- W2NiCuAl4 (P4/mmm), +1.6% biaxial strain in the (001) plane, other dimensions held: WC calculated electronic band gap 0.0 eV
- Ga$_2$AlN$_3$ (Immm), -3% [100] uniaxial strain, lateral dimensions fixed: HSE06@PBE calculated direct gap E$_g$,dir 2.751 eV [lab value: Ga2AlN3 (alloy, P63mc): band gap 4.09 eV (film, photoluminescence peak)]
- MgZn2O3 (Pmm2): SevenNet-0 (machine-learned potential) formation energy per atom -1.9 eV per atom
- HfWN$_2$ (P-6m2), P-6m2-type order, 62% pairs of dissimilar atoms: RPBE (remark: doubtful: it includes the strain energy of another functional's geometry) formation energy per atom -1.0 eV per atom
- L10 AuCu, -0.5% (001) biaxial strain: PET-OMat-S (machine-learned potential) volume per atom 15 Å³/atom [lab value: unstrained AuCu (P4/mmm): volume 14.39 Å³/atom (diffraction)]
- Heusler Ru$_2$FeSi: LDA ⟨v$_F$⟩ 2.798 10⁵ m/s, DOS spin polarization near E$_F$ 10.23 %, largest on-site spin moment 2.534 μB [lab value: ordered moment 3.7 μB (Heusler, L21/B2, for Fe, 4.2 K)]
- Li4Ti3V2O12 (P-3): r²SCAN net magnetic moment μ 0.1 Bohr magnetons per atom
- WZ indium(III) arsenide: revPBE formation energy per atom -0.3 eV per atom [lab value: InAs (F-43m): formation enthalpy -58.6 kJ/mol (298 K)]
- yttrium orthoniobate (Cmmm): GGA-PBE CBM effective mass 0.90 m₀
- Cr$_2$OSe (R-3m), lattice fixed to that of Mn$_2$OSe: PBE+U net magnetic moment μ 2.0 Bohr magnetons per atom
- SiO2 (C2/c): GGA-PBEsol a 8.922 Å, lattice constant b 4.970 Å, unit-cell parameter c 8.884 Å, calculated density 2.185 g/cm3, mean nearest-neighbour distance 1.615 Å, lattice angle β of the conventional cell 112.0 degrees [lab value: SiO2 (amorphous, fused quartz): density 2.2 g/cm³ (298 K)]
- tin(II) sulfide, two-dimensional (2D) nanosheet: HSE06@PBE EA 2.9 eV
- rorisite (CaFCl), +1.2% (100) biaxial strain: PBE0@PBE calculated electronic band gap 8.2 eV
- Pb$_4$S$_3$Te (Cc), P1-type order, 42% pairs of dissimilar atoms: GGA-PBE calculated density 7.537 g/cm3, mean nearest-neighbour distance 3.021 Å, a 15.04 Å, lattice constant b 8.679 Å, unit-cell parameter c 7.537 Å, lattice angle β of the conventional cell 109.4 degrees
- Cd$_2$SSe (P-6m2), +2.4% (0001) biaxial strain: r²SCAN (remark: without LO-TO splitting) highest optical phonon frequency at Γ 209 cm-1
- cubic niobium stannide: GGA-PBEsol DOS within ~0.2 eV of E$_F$ 1.453 states/eV per atom
- ZrSi$_5$N$_8$ (I-4): GFN1-xTB (tight binding) (remark: doubtful: the cell is unstable against strain in DFT) G$_{Hill}$ 59.32 GPa, modulus of elasticity (Hill average) 161.5 GPa, C$_{11}$ 249.5 GPa, C$_{12}$ 183.9 GPa, C$_{13}$ 160.9 GPa, C$_{33}$ 241.9 GPa
- beta-gallium(III) nitride: GGA-PBE volume per atom 12 Å³/atom [lab value: GaN (P63mc): volume 11.52 Å³/atom (diffraction)]
- CSi$_3$ (P3m1), uniaxial strain ε = +1% along [0001]: GGA-PBE (remark: without LO-TO splitting) highest optical phonon frequency at Γ 684 cm-1
- CrTiCN (Cm), P = 3 GPa: GGA-PBEsol net magnetic moment μ 0.0 Bohr magnetons per atom
- Sr$_2$ZnS$_3$ (Pnma), +2.4% biaxial (001) strain at constant perpendicular cell length: GGA-PBE CBM effective mass 0.29 m₀
- Co$_3$NiSi$_8$ (R-3m), uniaxial strain ε = +0.5% along [11-20]: GFN1-xTB (tight binding) energy relative to the unstrained structure 0.130 meV per atom, uniaxial stress σ (positive in tension) 0.566 GPa
- ScPbAsBr$_2$ (P-6m2): rVV10 (remark: doubtful) hole effective mass m$_h$* harmonically averaged over directions 0.984 m₀
- Ge5C3 (P3m1), at 4 GPa: r²SCAN a 3.463 Å, unit-cell parameter c 11.57 Å, calculated density 5.514 g/cm3, mean nearest-neighbour distance 1.985 Å, min. Ge–1NN distance 1.914 Å, d$_{max}$ from Ge to its first coordination shell 2.446 Å